First-principles data

Calculations on Sr2TiNbO6 (Fm-3m) ([110] axis strained uniaxially by +1.5%) with PET-MAD-S 1.6 (machine-learned potential) yield an energy difference ΔE with respect to the unstrained lattice of 2.144 meV/atom and an axial stress under uniaxial loading (tensile positive) of 3.594 GPa.

Calculations on NbWRh3Co3 (P-4m2) with SevenNet-0 (machine-learned potential) yield an enthalpy of formation of -0.21 eV per atom.

Calculations on c-boron nitride with LDA+SOC yield a calculated E_g^dir of 8.657 eV. When BN (hexagonal (layered), P63/mmc) is measured, the smallest direct gap is 6.42 eV (film, 300 K, photocurrent excitation spectroscopy).

With DFT (PBEsol), we obtain for CuAlTi2O6 (R3) a bulk modulus B_0 of 209 GPa.

With WC, we obtain for Fe3Co3Si2 (R3m) (-4.5% biaxial strain in the (0001) plane, other dimensions held) (remark: doubtful) an electronic density of states near the Fermi level (within about 0.2 eV) of 0.644 states/eV per atom and a spin polarization P close to the Fermi level of -30.09 %.

With DFT (PBEsol), we obtain for InVCGe (R3m) an enthalpy of formation of 0.69 eV per atom.

Calculations on MnNiP (P-62m) (biaxial ε_∥ = +1.6%, (10-10) plane) with DFT (PBEsol) yield an atomic volume of 11.1 Å^3/atom.

With DFT (PBEsol), we obtain for InGa3PAs3 (Pm) (-2.25% uniaxial strain along [010]) (remark: doubtful: the gap is so narrow that the bands may be crossed or inverted) a calculated E_g^dir of 0.054 eV.

With HSE06@PBE, we obtain for a 2D sheet of zinc monoxide (ZnO) (biaxially strained in plane by +0.75%) a calculated E_gap of 2.45 eV.

With DFT (PBE), we obtain for GaAlAs2 (P3m1) an elastic stiffness coefficient c33 of 140.4 GPa and an elastic stiffness coefficient c44 of 31.96 GPa.

With DFT (PBE), we obtain for a 2D sheet of indium(II) selenide (InSe) a frequency of the lowest Γ-point optical mode (negative values denote imaginary frequencies) of 36.05 cm-1.

With optB88-vdW, we obtain for NbNiSi4 (F222) an atomic volume of 14.3 Å^3/atom.